FeMnNi₃Pd₃ (space group P4̄m2) / PET-OMat-S (machine-learned potential) / shear modulus (Hill average): 69.66 GPa / Young's modulus (Hill average): 182.7 GPa / elastic constant C11: 215.5 GPa / elastic constant C12: 140.8 GPa / elastic constant C13: 128.9 GPa / elastic constant C33: 221.0 GPa
cubic lanthanum aluminum oxide (space group Pm3̄m) / DFT-LDA (remark: doubtful) / hole mass (harmonic mean over directions): 0.881 m_e
MoReTe₄ (space group Cm) / PBE+D3(BJ) / formation energy: -0.06 eV/atom
CoFe₄Pt₅ (space group P4/mmm), uniaxial strain ∥ [100]: -1.5% / DFT (PBEsol) / magnetic moment: 1.50 μB/atom
cubic strontium titanium oxide (space group Pm3̄m), +0.8% (001) biaxial strain / DFT (PBE) / energy relative to the unstrained cell: 1.505 meV/atom / mean in-plane stress, positive in tension: 2.677 GPa
Pt₂Th (space group Fd3̄m) / DFT (PBEsol) / density of states within about 0.2 eV of the Fermi level: 0.814 states/eV per atom / shear modulus (Hill average): 76.62 GPa / Young's modulus (Hill average): 203.2 GPa / elastic constant C11: 275.8 GPa / elastic constant C12: 153.4 GPa / elastic constant C44: 89.05 GPa
CuGaO₂ (copper(I) gallium oxide) (space group Cmc2₁), pressure: 2.5 GPa / DFT (PBEsol) / lattice constant a: 3.150 Å / lattice constant b: 5.830 Å / lattice constant c: 9.748 Å / density: 6.132 g/cm³ / mean distance to the nearest neighbour: 1.869 Å [experiment: CuGaO2 (R-3m) at ambient pressure: density 6.034 g/cm³ (X-ray)]
YNbO₄ (yttrium orthoniobate) (space group P4̄m2), pressure: 12 GPa / DFT-LDA / calculated smallest direct gap: 1.969 eV [experiment: YNbO4 (C2/c) at ambient pressure: band gap 4.1 eV]
NbN (niobium mononitride) (space group Fm3̄m) / r2SCAN meta-GGA / volume: 10.7 Å³/atom [experiment: volume 10.52 Å³/atom (diffraction)]
Sr₂NF (strontium nitride fluoride) (space group R3̄m) / DFT (PBE) / static dielectric constant: 25.5
BInSb₂ (space group R3m) / rSCAN / density of states within about 0.2 eV of the Fermi level: 0.137 states/eV per atom
GaAlNP (space group P3m1) / PET-OMat-S (machine-learned potential) / bulk modulus: 111 GPa
B₂CoMn (space group Pmn2₁), uniaxial strain ∥ [100]: -0.8% / DFT (PBE) / longest distance from Mn to its first shell of neighbours: 2.200 Å / mean transverse strain: 0.270 %
AsB₃In₃P₅ (space group P3m1) / DFT (PBE) / lattice constant a: 3.695 Å / lattice constant c: 19.14 Å / density: 4.451 g/cm³ / mean distance to the nearest neighbour: 2.194 Å
MoN₂V (space group P4/mmm) / MACE-MPA-0 (machine-learned potential) / formation energy: -0.56 eV/atom
CaF₂ (calcium difluoride) (space group P4₂/mnm), +1.2% (001) biaxial strain / PET-MAD-S 1.6+D3(BJ) (machine-learned potential) / volume: 16.0 Å³/atom [experiment: unstrained CaF2 (Fm-3m): volume 13.59 Å³/atom (diffraction)]
cubic aluminium antimonide / DFT (PBE) / lattice constant a: 6.224 Å / density: 4.098 g/cm³ / mean distance to the nearest neighbour: 2.695 Å / shortest distance from Sb to its first shell of neighbours: 2.695 Å / longest distance from Sb to its first shell of neighbours: 2.695 Å [experiment: a = 6.13 Å (zincblende, 293 K), density 4.26 g/cm³ (300 K)]
MoO₉ReW (space group P3m1) / r2SCAN meta-GGA / volume: 13.6 Å³/atom
Br₄GePb (space group C2/m) / DFT (PBE) (remark: doubtful) / hole mass (harmonic mean over directions): 1.417 m_e
InN₄Sc₃ (space group Pmmm) / DFT (PBE) / lattice constant a: 3.237 Å / lattice constant b: 4.576 Å / lattice constant c: 6.441 Å / density: 5.322 g/cm³ / mean distance to the nearest neighbour: 2.261 Å
MgPbS₂ (space group Pmmn), uniaxial strain ∥ [100]: -2% / DFT (PBEsol) (remark: without LO-TO splitting) / highest zone-center phonon: 279 cm-1
C₃Hf₄N₄Ti₃ (space group I4mm) / DFT (PBE) / density: 9.996 g/cm³ / mean distance to the nearest neighbour: 2.174 Å / lattice constant a: 3.185 Å / lattice constant c: 31.09 Å / mean distance from the Ti site to its 6 nearest neighbours: 2.232 Å
Ge₄SSe₂Te (space group Pm) / GW (G0W0 from PBE) / calculated band gap: 0.87 eV
Ba₂Ca₃Co₉ (space group R3m) / DFT (PBE) / volume: 18.9 Å³/atom